DFT (LDA) predicts that ScBiO3 (Cc) has an average electron effective mass of 0.50 m₀.
DFT (PBE) predicts that ordered CsBa1.5Sr1.5 (R3m) (+2% axial strain in the [0001] direction) has a lattice parameter along the a axis of 7.220 angstrom, a length of lattice vector c of 36.19 angstrom, a calculated density of 2.868 g/cm^3, a mean distance to the closest neighbouring atom of 4.421 angstrom, a minimum first-shell distance around Cs of 4.421 angstrom and a longest Cs bond length in the first coordination shell of 4.561 angstrom.
DFT (PBE) predicts that K4Sb2O5 (Amm2) (-1.2% axial strain in the [001] direction) (remark: doubtful) has an energy difference ΔE with respect to the unstrained lattice of 0.452 meV per atom.
DFT (PBE) predicts that In2MgPb (P63/mmc) (cell parameters taken from Na2MgPb) (remark: doubtful: the k-mesh, or the interpolation on it, may be too coarse) has an electronic density of states near the Fermi level (within about 0.2 eV) of 0.387 states/eV per atom.
DFT (PBE) predicts that SiGe (P-3m1) (+4.5% biaxial strain in the (0001) plane, other dimensions held) has a min. optical phonon freq. at Γ (imag. as negative) of 47.98 cm-1.
DFT (LDA) predicts that InGaSe2 (R3m) (at 2 GPa) (remark: without LO-TO splitting) has a highest-frequency Γ mode without LO–TO splitting of 281 cm-1.
r²SCAN+SOC gives ordered Hf0.5Ti0.5Ge (P21/m) a density of states at the Fermi level of 0.166 states/eV per atom.
HSE06@PBE predicts that c-BP has a calculated minimum direct band gap of 4.321 eV. Experiment gives BP (F-43m) a smallest direct gap of 4.25 eV (film, photo- and electroreflectance).
DFT (PBE) predicts that LiH2OCl (Cmcm) (+1.5% biaxial strain parallel to (100)) (remark: without LO-TO splitting) has a highest-frequency Γ mode without LO–TO splitting of 3391 cm-1.
PBE+D3(BJ) predicts that NbSnReWS8 (Pmm2) has a heat of formation of -0.61 eV atom⁻¹.
LAK predicts that Pt (at p = 4 GPa) has an electronic density of states near the Fermi level (within about 0.2 eV) of 1.806 states/eV per atom and an avg. Fermi velocity vF of 4.101 10⁵ m/s.
DFT (PBEsol) gives TiCr3O6 (R3) a lattice parameter along the a axis of 4.885 angstrom, a length of lattice vector c of 13.82 angstrom, a calculated density of 5.229 g/cm^3, a mean distance to the closest neighbouring atom of 1.948 angstrom, a minimum first-shell distance around Cr of 1.947 angstrom and a longest Cr bond length in the first coordination shell of 2.012 angstrom.